DFT results

rutile NiO$_2$ | HSE06 hybrid DFT | calculated E$_g$: 0.1 eV
GaSb grown in a hydrogen ambient (10^−3 bar, 400 °C, anion share 0.4) with Zn at a doping level of 10^18.2 cm⁻³ and given a post-growth anneal at 350 °C | VASP (PBEsol with hybrid band edges) (remark: in holes, at the solubility limit) | log10 of the maximum achievable doping in cm⁻³: 19.90
Sn impurity in Al$_{40}$Ga$_4$In$_4$N$_{48}$ | VASP (PBEsol, Makov-Payne) | energy depth of the (+/−) defect level: 0.00101 eV | effective correlation energy U: 0.0903 eV
hole-doped H/Si$_2$/Cl (12.5×10¹² cm⁻²) at a strain of +1% | r2SCAN meta-GGA | gate bias (V$_G$): -1.36 V | gate-stack CET: 1.74 nm
Eu$_2$(CN$_2$)F$_2$ in P$\bar{3}$m1, trigonal | r2SCAN meta-GGA (remark: the magnetic order is undecided) | largest atomic magnetic moment: 6.74 μ_B | volume magnetization μ$_{0M}$: 1.41 T | energy change from FM to the most stable non-FM ordering: 0.0 meV per magnetic atom
SiC: 4H-SiC with 3 N added and 1 C removed, structure cfcb77 | r2SCAN meta-GGA | E$_{rel}$ (start = 0): -0.99 eV
NbAsSeS in R-3m, (0001) surface | r2SCAN meta-GGA | work function: 5.9 eV
Th3Cu4Sn4 in Immm | r2SCAN meta-GGA | crystal density: 9.77 g/cc | E$_{compound}$ − E$_{competing}$ phases: 86 meV atom⁻¹ | cohesive energy per atom: 4.63 eV/atom | density of states at the Fermi energy: 0.35 per eV per atom
Re$_5$Al$_4$Si$_6$ in I4, tetragonal | r2SCAN meta-GGA | crystal density: 10.02 g/cc | E$_{compound}$ − E$_{competing}$ phases: 45 meV atom⁻¹ | cohesive energy per atom: 5.79 eV/atom | density of states at the Fermi energy: 0.14 per eV per atom
K$_2$BaO$_2$ in P$\bar{4}$m2, tetragonal | r²SCAN+rVV10 | atomic volume: 23 Å3/atom
Cu2O, doped with 10^15 cm⁻³ Li, grown at 1100 °C with anion share 1 | HSE06 with PBEsol spin-orbit and vibrational shifts | acceptor level E$_A$: 0.145 eV
Al$_6$Ga$_{16}$In$_{14}$N$_{36}$:Ba (30 nm thick) | HSE06 with charge correction, with the valence edge from PBE+U shifted to HSE06 | defect level position above E$_v$: 1.141 eV
Na$_5$CaDy$_3$Cl$_{16}$ in P2, monoclinic, element: Na, temperature: 600, vacancies: 2 | PET-OMat corrected by r²SCAN+rVV10, by classical dynamics | log10 Na self-diffusivity (or upper limit) in MD simulations with a DFT-corrected force field at T = 600 K and 2% Na-site vacancy concentration: -5.30 cm²/s | log Na-ion conductivity (or upper bound) at 600 K with 2% Na vacancies: -0.76 log₁₀ of S/cm | Arrhenius activation energy of sodium diffusivity with 2% of sodium sites unoccupied from MD simulations using a DFT-corrected machine-learning potential: 0.32 eV
RbMgF$_3$ in P6$_3$/mmc, hexagonal | r2SCAN meta-GGA | magnetic moment per atom: 0.0 μB per atom
InGa(BO3)2 in P312 | r²SCAN+rVV10 | calculated E$_g$: 3.6 eV
Si: the Si(001) surface with 1 N and 3 H added, structure 39aef1 | Our DFT code (PBEsol) | E$_{rel}$ (start = 0): 0.61 eV
NpO$_3$ in C2/m, monoclinic | r2SCAN meta-GGA | calculated lowest direct bandgap: 1.11 eV
ZnInGaS$_4$ in I$\bar{4}$, tetragonal | HSE06 hybrid DFT | calculated lowest direct bandgap: 3.02 eV
RbSiF$_5$ in Pnma, orthorhombic | r2SCAN meta-GGA | crystal density: 3.41 g/cc | cohesive energy per atom: 4.80 eV/atom
Y$_2$Ni$_2$Pb (111) in Cmmm, orthorhombic, no spin | r²SCAN+rVV10 | work function: 3.7 eV
osmium (0001) with an overlayer of platinum (strain −2%, temperature 250 °C, pressure 10000 Pa) | VASP (RPBE) | minimum exchange energy with the second layer: 0.64 eV | energy barrier for O + H: 0.99 eV | OH + H reaction barrier: 0.68 eV | log10 of the time to clean the surface in seconds: -3.41
CaGeO3 perovskite in Pnma | r2SCAN meta-GGA | atomic volume: 10 Å3/atom [observed: volume = 10.32 Å³/atom (diffraction)]
Sr$_3$V$_2$O$_8$ in R$\bar{3}$m, rhombohedral | r2SCAN meta-GGA | heat of formation: -3.1 eV/atom
antifluorite Na$_2$O | r2SCAN meta-GGA | self-trapped hole (STH) binding energy: 0.52 eV | self-trapped hole level depth: 1.21 eV